Calculated properties

DFT-LDA run on LaNiSb (space group P63/mmc, #194), (11-20) face, 10.9 Å film (remark: doubtful: it includes the strain energy of another functional's geometry) finished: surface energy σ = 1.30 J/m2
DFT (PBEsol) run on OSrY (space group C2/m, #12), (001) face, 7.8 Å film finished: surface energy σ = 0.64 J/m2
PET-MAD-S 1.6 (machine-learned potential) run on LaYAgZn (space group P4mm) finished: elastic stiffness c44 = 24.78 GPa, Hill-averaged Poisson ratio = 0.328, polycrystalline longitudinal sound velocity = 3.509 km/s, isotropic aggregate VS = 1.774 km/s, θD from elastic constants = 202.4 K
DFT (PBEsol) run on AlCr4 (space group I4/m, #87), (110) face, 18.1 Å film finished: average nearest-neighbor distance = 2.380 Å, distance between the top and bottom atomic planes of the slab = 17.06 Å, minimum atomic pair distance r_min = 2.116 Å
WC run on AlBN2 (space group P-4m2), neutral B vacancy, 32-atom cell, from the pure elements (remark: doubtful: it includes the strain energy of another functional's geometry) finished: E_f = 6.97 eV
DFT (PBEsol) run on Hg2MgTe5Zn2 (space group I-4m2, #119), (100) face, 4.5 Å film finished: ionization potential (IP) = 5.12 eV
MACE-MPA-0 (machine-learned potential) run on CuNiRuW (space group Pmmm, #47) finished: bulk elastic modulus = 257 GPa
r²SCAN+SOC run on Ca2Ga2O5 (space group Ima2, #46), phosphorus replacing gallium (6-fold site), 1 in 8 finished: energy of substitution = 3.07 eV
vdW-DF3-opt2 run on Al3Co3Ti2 (space group P4mm, #99) finished: N(E) within ~0.4 eV of EF = 0.635 states/eV per atom
r²SCAN+D4 run on O6Sb2U (space group C2/m, #12) finished: computed VBM–CBM gap = 1.43 eV
optB88-vdW run on chalcostibite copper antimony disulfide (space group Pnma, #62), gold replacing antimony, 1 in 8 finished: computed largest spacing between adjacent energy levels near the Fermi level = 0.412 eV, computed energy gap between occupied and unoccupied states = 0.000 eV [experimental value: CuSbS2 (Pnma): optical gap = 1.5 eV (surface oxidised to antimony oxide, optical measurements)]
HSE06 hybrid DFT run on alpha-strontium uranate finished: volume per atom = 13.5 Å³/atom
DFT (PBEsol) run on Be2MgN2 (space group P-3m1, #164), (10-11) face, 13.6 Å film finished: CBM depth below vacuum = 1.21 eV
HSE06 hybrid DFT run on Cu2NiSc3 (space group Cmmm, #65), (010) face, 6.7 Å film finished: N(E) within ~0.2 eV of EF = 0.551 states/eV per atom
r2SCAN meta-GGA run on Cr3N8W5 (space group P3m1, #156), titanium replacing chromium (site 1 of 3), 8.33% Ti finished: N(E) within ~0.4 eV of EF = 0.393 states/eV per atom, spin polarization near the Fermi level = 16.89 %, net spin magnetization integrated over the cell = 22.36 μ_B, largest local magnetic moment (spin contribution) = 1.817 μ_B
r²SCAN+D4 run on wurtzite cadmium selenide (space group P63mc, #186), (10-10) face, 11.2 Å film finished: computed VBM–CBM gap = 1.56 eV [experimental value: bulk CdSe (hexagonal, P63mc): band gap = 1.8 eV]
r2SCAN meta-GGA run on Ga2S2Te (space group Cc, #9), (010) face, 10.4 Å film finished: CBM depth below vacuum = 4.41 eV
rev-vdW-DF2 run on INdO (space group P4/nmm, #129) finished: lattice parameter a = 4.046 Å, length of lattice vector c = 9.023 Å, theoretical density = 6.455 g/cc, average nearest-neighbor distance = 2.683 Å, mean nearest-neighbour (NN) distance of iodine for a coordination number of 17 = 3.829 Å [experimental value: a = 4.051, c = 9.172 Å]
vdW-DF3-opt1 run on LaCuSTe (space group P21/c) finished: E_form = -1.38 eV atom⁻¹
SG4 run on Cs2HgSnTe4 (space group I-42m, #121), (100) face, 9.0 Å film (remark: doubtful: it includes the strain energy of another functional's geometry) finished: surface energy σ = 0.14 J/m2
rev-vdW-DF2 run on PtPS (space group P213), (110) surface, 8.2 Å film finished: N(E) within ~0.2 eV of EF = 0.324 states/eV per atom
HSE06 hybrid DFT run on CGaMo2 MAX phase, (10-10) face, 10.5 Å film (remark: doubtful: it includes the strain energy of another functional's geometry) finished: surface energy σ = 2.85 J/m2
HISS+SOC run on LaPdAuSn2 (space group P21/m), (010) surface, 6.9 Å film (remark: doubtful) finished: N(E) within ~0.2 eV of EF = 0.413 states/eV per atom
N12 run on C4HfMoZr2 (space group R3m, #160) finished: computed VBM–CBM gap = 0.00 eV